Calculated properties

CaCrRh2 (space group P4/mmm), at 6 GPa by PBEsol => magnetic moment per atom 0.5 μB/atom
LiGaCl4 (space group I-4), at 1 GPa by PBEsol => cell volume per atom 24 Å3/atom
CrRh3 (space group Pm-3m), (001)-plane biaxial strain: +1% by PBEsol => density ρ 11.33 g/cc, average nearest-neighbor distance ⟨d_NN⟩ 2.646 Å, shortest Rh–neighbor distance in the first coordination shell 2.646 Å, distance from rhodium to the furthest atom in its first coordination sphere 2.670 Å, out-of-plane strain normal to (001) -0.839 %
α-F2Kr (space group I4/mmm), at a pressure of 1 GPa by HSE06+D3 => cell volume per atom 18 Å3/atom
Bi2GeTe4 (space group R-3m) by LDA => electron effective mass m* 0.09 m_0
SnTe (space group Pnma), (100)-plane biaxial strain: +1.6% by r2SCAN+rVV10 => calculated band gap E_g 0.6 eV; vs measured: unstrained SnTe (Fm-3m): band gap = 0.2 eV
AsSeU (space group I4/mmm) by HSE06 => cell volume per atom 23 Å3/atom; vs measured: AsSeU (P4/nmm): volume = 22.11 Å³/atom (diffraction)
Al2C3W5 (space group R-3m) by r2SCAN => enthalpy of formation 0.1 eV per atom
Ba6SSe4 (space group C2/m), (100)-plane biaxial strain: -2% by r2SCAN => distance from sulfur to the furthest atom in its first coordination sphere 3.225 Å, out-of-plane strain normal to (100) 1.660 %
AlNi5Se2 (space group I4/mmm), (001)-plane biaxial strain: +2.25% by r2SCAN+D3(BJ) => 589 nm reflectivity 56.27 %, optical constant n at 589 nm 2.762, imaginary refractive index (589 nm) 3.334, optical constant n at 193 nm 1.709, imaginary refractive index (193 nm) 1.523
PuI3, sheet by PBEsol+SOC => largest single-site spin moment (m_max) 4.758 μ_B, magnitude of the largest atomic orbital magnetic moment 3.145 μ_B
Fe2Ni5Pt (space group Cmmm), (001)-plane biaxial strain: +1.5% by PBEsol => cell volume per atom 11 Å3/atom